formula, symmetry, case, functional, remark, result, experiment
Cl8 Mn3 Na2, R3̄m, -, PBEsol+SOC, -, "largest spin moment on one atom 4.444 μB; largest orbital moment on one atom, in size 0.003 μB", -
Cr1 O8 Sb1 Sc2, Cmmm, -, HLE16, -, largest spin moment on one atom 2.242 μB, -
Cr2 O4 Ti1, C2/c, -, vdW-DF-cx, -, largest spin moment on one atom 3.331 μB, -
Cl5 Cs2 Ir1 O1, Cmcm, "(0 0 1) facet, film thickness 8.6 Å", HISS, -, largest spin moment on one atom 0.863 μB, -
C1 N2 Nd2 O2, P3̄m1, -, r²SCAN, -, largest spin moment on one atom 2.680 μB, -
Cs₂NaFeCl₆ double perovskite, -, "(1 1 0) facet, film thickness 10.9 Å", HSE, -, largest spin moment on one atom 4.194 μB, -
I6 Rb2 Ru1, Fm3̄m, "(1 1 1) facet, film thickness 19.1 Å", r²SCAN, -, largest spin moment on one atom 1.516 μB, -
N4 Nb2 Ta1 V1, P6̄m2, "(112̄0) facet, film thickness 7.2 Å", GGA-PBEsol, doubtful, largest spin moment on one atom 0.725 μB, -
Cr1 Fe3 Ir4, I4/mmm, "(1 0 0) facet, film thickness 9.3 Å", r²SCAN, doubtful, largest spin moment on one atom 3.130 μB, -
Br4 Mn1 Pb1, P2/m, "2D sheet, N = 2 layers", HSE06+D3, -, largest spin moment on one atom 4.581 μB, -
Cr1 Cs2 I6 In1, Fm3̄m, -, GGA-PBEsol, not the ground state, largest spin moment on one atom 3.075 μB, -
orthorhombic EuI₂, Pbca, "(0 1 0) facet, film thickness 14.8 Å", GGA-PBEsol, -, largest spin moment on one atom 6.938 μB, -
Ba2La2CoTe2O12, R-3, -, r²SCAN, -, largest spin moment on one atom 2.634 μB, "ordered moment = 0.63 μB (for Co, 1.6 K, powder neutron diffraction)"
2H-SnS₂, -, "Ta incorporated on the Sn sublattice (Ta_Sn), substituted fraction x = 1/9", r2SCAN+D3(BJ), -, largest spin moment on one atom 0.403 μB, -
Ca2 Se1 Te1, P4/mmm, "As incorporated on the Se sublattice (As_Se), x_As = 25%", MS-PBEl, "doubtful: differences from other cells or methods may come from unequal k-meshes, smearings or other settings", largest spin moment on one atom 0.290 μB, -
Al1 Bi2 Fe1 O6, R3̄, -, GGA-PBEsol, not the ground state, largest spin moment on one atom 3.899 μB, -
La1 O3 V1, R3̄c, -, HSE, not the ground state, largest spin moment on one atom 1.622 μB, "La1 O3 V1 (distorted perovskite, Pnma): ordered moment = 1.3 μB (for V, neutron scattering)"
Cl12 Mo1 Rb2 W1, R3̄m, -, r²SCAN, doubtful: the smearing may have much effect on the result, largest spin moment on one atom 1.126 μB, -
Cl1 Mn1 S2 Sb1, Pnma, "(0 1 0) facet, film thickness 5.7 Å", r2SCAN+rVV10, not the ground state, largest spin moment on one atom 4.417 μB, -
Fe4ZnGa, C2/m, "(110) surface, 14.0 Å film", HISS, doubtful: the result may have an error that comes from the set-up or the analysis, largest spin moment on one atom 3.046 μB, -
Al1 P1 S4, C2/m, "neutral P self-interstitial (Pᵢ), calculated in a cell of 48 atoms", vdW-DF2, doubtful: the result may have an error that comes from the set-up or the analysis, largest spin moment on one atom 0.254 μB, -
MoOCl3, C2, "P substituting for O, 1 in 6", r2SCAN+rVV10, doubtful: the result may have an error that comes from the set-up or the analysis, largest spin moment on one atom 0.478 μB, -
Ge2 O8 Sc1 Ta1, I4̄m2, "neutral interstitial H atom (Hᵢ), calculated in a cell of 24 atoms", r2SCAN+rVV10, "doubtful: differences from other cells or methods may come from unequal k-meshes, smearings or other settings", largest spin moment on one atom 0.443 μB, -
Ge4 K2 Rb5 Sr1 Zn4, Cm, dopants on mutually distant sites, r2SCAN+rVV10, -, largest spin moment on one atom 0.000 μB; interaction energy of the pair (negative for attraction) -0.098 eV, -
Cr1 Ge2 Li1 O6, C2/c, "(0 1 0) facet, film thickness 8.5 Å", PBEsol+U, -, largest spin moment on one atom 2.963 μB, -
Ruddlesden-Popper Sr₃Fe₂O₆, -, -, HSEsol, not the ground state, largest spin moment on one atom 3.989 μB, -
Co1 O6 Pb1 Ru1, P312, "(112̄0) facet, film thickness 10.1 Å", r²SCAN, doubtful, largest spin moment on one atom 1.914 μB, -
I3 Mo1, Pmmn, "Se incorporated on the I sublattice (Se_I) (site 2 of 4), substituted fraction x = 1/24", r2SCAN+rVV10, doubtful: the cell may not be fully relaxed, largest spin moment on one atom 2.270 μB, -
F8 Ni2 Pt1, -, "film, in (001) orientation,, roughly 8 angstroms thick, using the ordered phase's crystallographic axes", r²SCAN, not the ground state, largest spin moment on one atom 1.727 μB, -
Ca1 P1 S3, R3̄, "neutral Ca self-interstitial (Caᵢ), calculated in a cell of 40 atoms", LDA, -, largest spin moment on one atom 0.000 μB, -
Cr1 F6 La1, Fm3̄m, "neutral interstitial Cu atom (Cuᵢ), calculated in a cell of 32 atoms", GGA-PBEsol, doubtful, largest spin moment on one atom 2.479 μB, -
orthorhombic CuGeO₃, -, -, rVV10, not the ground state, largest spin moment on one atom 0.645 μB, -